According to RPBE, HfSiC2 [P3m1] (remark: doubtful) has a me* of 0.66 m0. According to RPBE, Li3LaBi2 [P-3m1] (+2% (0001) biaxial strain) has a strain energy of 4.847 meV per atom and an average in-plane normal stress (+ tensile, − compressive) of 1.468 GPa. According to DFT (LDA), a sheet of NbSe2 (+2% biaxial strain in its plane) has a N(E) within ~0.2 eV of EF of 0.892 states/eV per atom, a strain energy of 9.757 meV per atom and an average in-plane stress σ2D (+ tensile, − compressive) of 2.447 N/m. At the BLYP level, AlRe3 [R-3m] (remark: doubtful: it includes the strain energy of another functional's geometry) shows a formation energy of 0.1 eV atom⁻¹. At the B3LYP level, titanium orthosilicate (TiSiO4) [F-43m] shows a computed minimum direct band gap of 6.135 eV. At the SevenNet-0 (machine-learned potential) level, a freestanding sheet of InGaSSe (ε_biax = +1.5% in plane) (remark: without LO-TO splitting) shows a top zone-centre optical mode of 258 cm-1. At the DFT-PBEsol level, LiAg2Al2 [P4/nmm] (remark: doubtful) shows a N(E) within ~0.2 eV of EF of 0.460 states/eV per atom. In the lab, MoSSe (P3m1) shows a band gap of 1.96 eV (film, 1 layer, 13 K, scanning tunnelling spectroscopy). At the rev-vdW-DF2 level, MoSSe [P-6m2] (+1% [11-20] uniaxial strain) shows a computed bandgap energy of 0.6 eV. According to DFT-r2SCAN, Cs3ZnBr5 [I4/mcm] (remark: doubtful) has a directional harmonic mean hole mass ⟨1/mh*⟩⁻¹ of 2.188 m0. According to DFT-PBEsol, Cu3TaSe3S [R3m] (+1.5% (11-20) biaxial strain) has a cell length c of 9.948 Å, a density ρ of 6.066 g/cm³, a mean nearest-neighbor separation of 2.357 Å, a min. S–1NN distance of 2.303 Å and a d_max from S to its first coordination shell of 2.315 Å. At the DFT-PBEsol level, Mg2ScPO2 [I4/mmm] (external pressure of 8 GPa) shows a computed bandgap energy of 0.0 eV. According to MACE-MPA-0 (machine-learned potential), TaIrAl2 [I-4m2] (-1.2% [110] uniaxial strain) has a strain energy of 1.524 meV per atom and a uniaxial tensile stress (negative in compression) of -2.698 GPa.